DFT results

Task: estimate the WC result for NaNCO in R3m.
Answer: atomic volume 14.4 Å³ per atom
Experimentally, it has a volume of 13.93 Å³/atom (diffraction).